Calculated properties

Calculations on LaSc (P4/mmm) (+1% biaxial strain in the (001) plane) with PET-OMat-S (machine-learned potential) yield a softest optical mode frequency at q = 0 (negative if unstable) of 150.3 cm⁻¹. With GFN1-xTB (tight binding), we obtain for trigonal In₂GaAlN₄ (P3m1) (at a pressure of 9 GPa) an average volume per atom of 13.7 Å³ per atom. With PBEsol+D3(BJ), we obtain for orthorhombic ordered InP₀.₂₅Sb₀.₇₅ (Pmm2) (remark: doubtful: it includes the strain energy of another functional's geometry) an E_form of -0.01 eV per atom. Calculations on hexagonal TaP (P-6m2) (at the lattice parameters of MoP) with DFT-PBEsol yield a softest optical mode frequency at q = 0 (negative if unstable) of 420.2 cm⁻¹. Experiment gives CuTaO3 (R-3c) a band gap of 2.23 eV (powder, diffuse reflectance). With DFT-PBE, we obtain for orthorhombic CuTaO₃ (Cmcm) a computed minimum direct band gap of 1.624 eV. Calculations on tetragonal La₃Mo₂N₃O₄ (I-4m2) with r2SCAN+D3(BJ) yield a DOS near E_F (about ±0.4 eV) of 0.254 states/eV per atom. Calculations on pyrochlore Hg₂Nb₂O₇ (ε_biax = +1% in the (001) plane) with DFT-PBEsol yield a strain energy of 1.943 meV per atom and an average in-plane normal stress (+ tensile, − compressive) of 2.404 GPa. With DFT-PBEsol, we obtain for InGaAlAs3 (P3m1) a computed band-gap energy of 0.17 eV. Calculations on orthorhombic ordered Hf₀.₅Ti₀.₅B (Pmc2₁) (+2% [100] uniaxial strain, lateral dimensions fixed) with PET-MAD-S 1.6 (machine-learned potential) yield a strain energy of 6.013 meV per atom and a uniaxial stress (tension positive) of 8.050 GPa. With rev-vdW-DF2, we obtain for trigonal TiSi₂C₂Sn (P3m1) a DOS near E_F (about ±0.2 eV) of 0.441 states/eV per atom, a spin polarisation near the Fermi level of 29.71 % and a largest atomic spin magnetic moment of 0.190 Bohr magnetons. With optB88-vdW, we obtain for TaPt3S6Se2 (P2/m) (+2% biaxial strain in the (100) plane) a computed band-gap energy of 0.00 eV. With DFT-PBEsol, we obtain for tetragonal LiAgF₂ (I-42d) an average volume per atom of 12.4 Å³ per atom. With mBJ, we obtain for orthorhombic ZnSiN₂ (Pna2₁) a m_e* of 0.35 m₀. With DFT-PBE, we obtain for rhombohedral Au₅Sb (R32) an average volume per atom of 19.2 Å³ per atom. Calculations on trigonal MgCd₃Zn₄O₈ (P3m1) with CHGNet 0.3.0 (machine-learned potential) yield an average volume per atom of 14.1 Å³ per atom. Calculations on orthorhombic LuNiSn (Pnma) with DFT-PBE yield a largest atomic spin magnetic moment of 0.000 Bohr magnetons. With PBE+U, we obtain for tetragonal Ca₂TiTaO₆ (P4/mmm) (at the lattice parameters of Sr₂TiTaO₆) a computed band-gap energy of 0.00 eV. With r2SCAN+rVV10, we obtain for rhombohedral Zr₃N₂ (R-3c) (ε_biax = -1.5% in the (10-10) plane) a computed band-gap energy of 0.00 eV. With DFT-PBE, we obtain for rhombohedral ordered Hg₀.₅Zn₀.₅ (R-3m) a DOS near E_F (about ±0.2 eV) of 0.334 states/eV per atom and a ⟨v_F⟩ of 13.23 10⁵ m/s. Measurements on AlP (F-43m) find a Vickers hardness of 9.4 GPa (zincblende) and a Debye temperature of 687 K (300 K). Calculations on B3 AlP with GFN1-xTB (tight binding) yield a theoretical Vickers hardness (H_v, empirical model) of 5.721 GPa, an aggregate compressional wave velocity V_P of 7.316 km/s, a S-wave velocity of the polycrystalline material of 4.115 km/s and a Debye temperature from elastic constants of 490.2 K. Calculations on hexagonal NaAuTe (P6₃/mmc) with DFT-PBE (remark: without LO-TO splitting) yield a highest-frequency Γ mode without LO–TO splitting of 127 cm⁻¹. Calculations on trigonal Pt₂NiCu₃ (P-3m1) with EAM (force field) yield a C44 of 40.83 GPa, a VRH Poisson's ratio of 0.369, an aggregate compressional wave velocity V_P of 3.901 km/s, a S-wave velocity of the polycrystalline material of 1.775 km/s and a Debye temperature from elastic constants of 256.8 K. With PET-OMat-S (machine-learned potential), we obtain for hexagonal Mn₃Ni₃AsP₂ (P-6) an average volume per atom of 11.9 Å³ per atom. Calculations on TiCrMo2N4 (P3m1) (at 2.5 GPa) with DFT-PBEsol yield a DOS near E_F (about ±0.2 eV) of 0.465 states/eV per atom. Calculations on tetragonal Cu₃Co (P4/mmm) with DFT-PBE yield a ρ of 8.811 g cm⁻³, a ⟨d_NN⟩ of 2.494 Å, an a-axis lattice constant of 4.271 Å, a cell parameter along the c axis of 2.579 Å and an avg. NN distance at the Cu site (8 neighbors) of 2.494 Å. With PET-OMat-S (machine-learned potential), we obtain for Hg3SeTe2 (Imm2) an average volume per atom of 34.8 Å³ per atom. With WC, we obtain for a 2D sheet of BiSbSeTe₂ (-1% equibiaxial in-plane strain) an ionization potential of 4.39 eV. Calculations on Ni2NBr (P3m1) (at 20 GPa) with DFT-PBEsol yield a DOS near E_F (about ±0.2 eV) of 0.920 states/eV per atom. Calculations on rhombohedral PbZnGeS₄ (R3m) with DFT (LDA) yield an E_form of -0.41 eV per atom. Calculations on orthorhombic TaNbV₂N₄ (Pmm2) (ε_biax = +3% in the (001) plane) with DFT-PBEsol yield an average volume per atom of 10.0 Å³ per atom. With DFT-PBE, we obtain for Ca2MoWO8 (I-4) an E_form of -2.59 eV per atom. With optB88-vdW, we obtain for trigonal Mo₄S₃Se₄Te (P3m1) a computed band-gap energy of 0.29 eV.